DFT results

Crystal & Symmetry & Case & Method & Remark & Result & lab value \\
\hline
Ag7Sn3 & C2/m & - & HSE06 & - & ΔE$_{f}$ 0.02 eV/atom & - \\
ScAg$_{3}$As$_{2}$O$_{7}$N & P1, no. 1 & middle dopant pair & r2SCAN+rVV10 & - & theoretical energy gap between occupied and unoccupied states 0.424 eV & - \\
CoPd$_{2}$Pt$_{2}$Ni$_{4}$ & Imm2, no. 44 & - & HSE06 & - & magnetic moment per atom 0.82 μB/atom & - \\
LaOH & F$\bar{4}$3m, no. 216 & P replacing O, site fraction 1/8 & PBEsol & - & net spin magnetization integrated over the cell 0.928 Bohr magnetons; highest spin moment of any atom 0.383 Bohr magnetons & - \\
Sr2Ti2O5 & P4/mmm & neutral Ti vacancy, 36-atom cell & HISS+SOC & - & N(E) within ~0.4 eV of E$_{F}$ 0.163 states/eV per atom & - \\
Cs$_{2}$AgAuCl$_{5}$F & Fmm2, no. 42 & - & PBEsol & doubtful: two programs disagree under PBEsol & electron band mass 0.47 m0 & - \\
Ru$_{4}$Ni (010) surface & Immm, no. 71 & 7.4 Å thick & HISS & - & N(E) within ~0.2 eV of E$_{F}$ 0.829 states/eV per atom & - \\
CrIr$_{5}$ & Amm2, no. 38 & - & PET-OMat-S (machine-learned potential) & without LO-TO splitting & highest optical phonon frequency at Γ 261 cm^-1 & - \\
Hf$_{3}$Zr$_{2}$S$_{8}$Te$_{2}$ & Cm, no. 8 & 2D sheet, 1 layer thick & HSE12 & - & E$_{vac}$ − E$_{VBM}$ 5.62 eV & - \\
Sr$_{2}$Ti$_{2}$Bi$_{2}$OF$_{2}$ (100) surface & I4/mmm, no. 139 & 4.1 Å thick & PBEsol+DMFT & - & maximum PM-phase persistent d-shell moment 0.754 Bohr magnetons; largest instantaneous d-electron local moment 1.615 Bohr magnetons; quasiparticle mass renormalisation 1.841 & - \\
MoAl5 & R-3c & - & PBEsol & - & N(E) within ~0.4 eV of E$_{F}$ 0.258 states/eV per atom & - \\
Na$_{3}$Bi & P$\bar{3}$c1, no. 165 & - & HSE06 & - & theoretical widest band gap in the vicinity of the Fermi level 0.204 eV; theoretical energy gap between occupied and unoccupied states 0.204 eV & Na3Bi (6-layer polytype, P63/mmc): band gap = 0.07 eV (film, 3 layers, 4.5 K, scanning tunnelling spectroscopy) \\
IrNiSi (110) surface & F$\bar{4}$3m, no. 216 & 11.5 Å thick & BLYP & doubtful: it includes the strain energy of another functional's geometry & surface energy γ 1.37 J/m^2 & - \\
Ti$_{3}$Sn (100) surface & I4/mmm, no. 139 & 4.0 Å thick & LDA & - & WF 3.89 eV & - \\
BaBi$_{3}$ (311) surface & Pm$\bar{3}$m, no. 221 & 9.1 Å thick & r2SCAN & doubtful & N(E) within ~0.2 eV of E$_{F}$ 0.393 states/eV per atom & - \\
TaW$_{2}$MoN$_{4}$ (11$\bar{2}$0) surface & P$\bar{6}$m2, no. 187 & 4.3 Å thick & PBEsol & - & WF 4.13 eV & - \\
rock-salt NbC & Fm-3m & Ru substituting for Nb, 1 in 16 & r2SCAN+SOC & - & ΔE$_{sub}$ 3.48 eV & - \\
Ti3Ir2Pt & P4/mmm & (101) surface, 11.1 Å film & r2SCAN & - & average nearest-neighbour interatomic distance 2.593 angstrom; slab thickness between the outermost nuclei 9.979 angstrom; minimum interatomic distance 2.514 angstrom & - \\
HfZr$_{2}$MoN$_{4}$ & P3m1, no. 156 & neutral N self-interstitial, 32-atom simulation cell & HSE06 & - & N(E) within ~0.4 eV of E$_{F}$ 0.253 states/eV per atom & - \\
Ti$_{5}$Ru$_{4}$Pd (101) surface & P4/mmm, no. 123 & 9.0 Å thick & PBEsol & - & surface energy γ 2.85 J/m^2 & - \\
CrTiSiN (11$\bar{2}$0) surface & R3m, no. 160 & 4.3 Å thick & PET-OMat-S (machine-learned potential) & - & surface energy γ 1.64 J/m^2 & - \\
Sn3Ge2Si7 & Cm & - & PBEsol & - & cell parameter a 13.39 angstrom; b-axis length 4.024 angstrom; unit cell dimension c 11.54 angstrom; calculated density 4.108 g/cm3; average nearest-neighbour interatomic distance 2.426 angstrom; conventional-cell β 114.9 ° & - \\
LaTl$_{5}$Te$_{4}$ (100) surface & C2/m, no. 12 & 9.9 Å thick & PBEsol & - & E$_{vac}$ − E$_{VBM}$ 4.06 eV & - \\
VMo$_{4}$Ge$_{3}$ & I4/mcm, no. 140 & - & PET-MAD-S 1.6 (machine-learned potential) & - & ΔE$_{f}$ -0.19 eV/atom & - \\